Formula; Symmetry; System; Functional; Remark; Result; expt.
MgCd2Te3; No. 5; -; DFT (PBEsol); doubtful; hole effective mass (harmonic mean over directions) 0.370 m0; -
CsZnP; No. 187; uniaxial strain ε = -0.8% along [1-100]; r2SCAN meta-GGA; -; volume per atom 28.1 Å³ per atom; -
C6H5NO3; P21/m; -; CAM-B3LYP; -; calculated smallest direct gap 7.022 eV; -
La6UO12; No. 148; -; MACE-MPA-0 (machine-learned potential); -; volume per atom 16.8 Å³ per atom; volume = 16.62 Å³/atom (diffraction)
W7Ni; No. 229; -; DFT (PBEsol); -; bulk modulus 307 GPa; -
BaSr3Pt4Te4; C2/m; +1% uniaxial strain along [010], other dimensions held; HSE06 hybrid DFT; -; calculated Eg 0.00 eV; -
Ca4Zr3TiO12; No. 123; at 2 gigapascals; r2SCAN meta-GGA; -; volume per atom 13.2 Å³ per atom; -
Ta2SiSeTe; No. 156; uniaxial strain ε = +1% along [1-100]; r2SCAN+D3(BJ); -; ⟨ε⊥⟩ -0.231 %; -